First-principles data

formula; symmetry; case; observed; functional; remark; volume [Å³/atom]
Ta5Nb4; Fmmm; -; -; HSE06; -; 18.0
W3Si2; P4/mbm; -1% biaxial strain in the (001) plane; -; r2SCAN; -; 14.2
AsAuS4; C2/c; -; -; PBEsol; -; 23.5
KLi2Na2Rb3Te4; Fmm2; -; -; PBEsol; -; 33.6
Hf4S9TeZr; P3m1; -; -; rev-vdW-DF2; -; 22.8
SnHgSeTe; I-4m2; -; -; PBEsol; -; 26.7
C6H12S2; P-1; pressure: 1.5 GPa; -; PET-MAD-S 1.6+D3(BJ) (machine-learned potential); -; 8.9
silver indium antimonide (AgIn6Sb); P4/mmm; -; -; r2SCAN+SOC; -; 25.3
bismuth telluride; P-3m1; +2% biaxial strain parallel to (0001); unstrained Bi2Te3 (R-3m): volume 33.87 Å³/atom (diffraction); HSE06+D3; -; 36.4
chromium tantalum niobium carbide (Cr2TaNbC4); Imma; Imma-type order, 46% pairs of dissimilar atoms; -; PET-OMat-S (machine-learned potential); -; 10.1
AsBiMg2O6; R3; -; -; r2SCAN; -; 11.3
Cd5S6SeZn2; R3m; -; -; Stillinger-Weber (force field); -; 23.7
Ag4Au5Pd intermetallic; P2/m; -; -; PBEsol; -; 16.5
Mo2VReTe8; Imm2; -2% biaxial strain in the (010) plane; -; rev-vdW-DF2; -; 24.4
zirconium aluminum gallium nitride (Zr6AlGaN2); Amm2; -; -; r2SCAN; -; 17.3
AlAsIn4P4; R3m; -; -; GFN1-xTB (tight binding); -; 25.6
cubic double perovskite O6Pb2ScTa; -; -; -; MACE-MPA-0 (machine-learned potential); -; 13.9
strontium nitride; R-3c; -; -; PBEsol; -; 22.1
Re3FeCo4 intermetallic; I4/mmm; -; -; MACE-MPA-0 (machine-learned potential); -; 12.1
Cd5STe5Zn; P3m1; -; -; PBEsol; -; 31.2
Ru2CuAl6 intermetallic; C2/c; -; -; r2SCAN+SOC; -; 16.4
Cd3Se2Sn2Te3; C2/m; -; -; HISS; -; 28.0
CoPd intermetallic; R-3m; pressure: 10 GPa; -; EAM (force field); -; 12.6
SrAg2AuGa4 intermetallic; I4/mmm; under uniaxial strain of +3.6% in the [001] direction; -; PET-OMat-S (machine-learned potential); doubtful: it relaxed to a cell whose proportions differ from the given one's by over 8%; 22.0
hafnium niobium iron germanide (Hf2NbFe4Ge4); Immm; spin-restricted; -; PBEsol; -; 14.2
TiMnIrRu intermetallic; P42/mmc; -; -; r2SCAN; -; 14.1
Cu2Bi intermetallic; P63/mmc; -; -; r2SCAN; -; 17.8
titanium nitride (Ti4N3); I4/mmm; pressure: 2.5 GPa; -; PBEsol; -; 10.5
sodium nickel fluoride; Pm-3m; -; NaNiF3 (Pnma): volume 11.42 Å³/atom (diffraction); PBEsol; -; 12.0
Br2FLa; R3m; -; -; rev-vdW-DF2; -; 26.8
titanium monotelluride; I41md; -; TiTe (P63/mmc): volume 20.34 Å³/atom (diffraction); LDA; -; 20.3
PtNi3Al4 intermetallic; Im-3m; -; -; HSE06; -; 12.5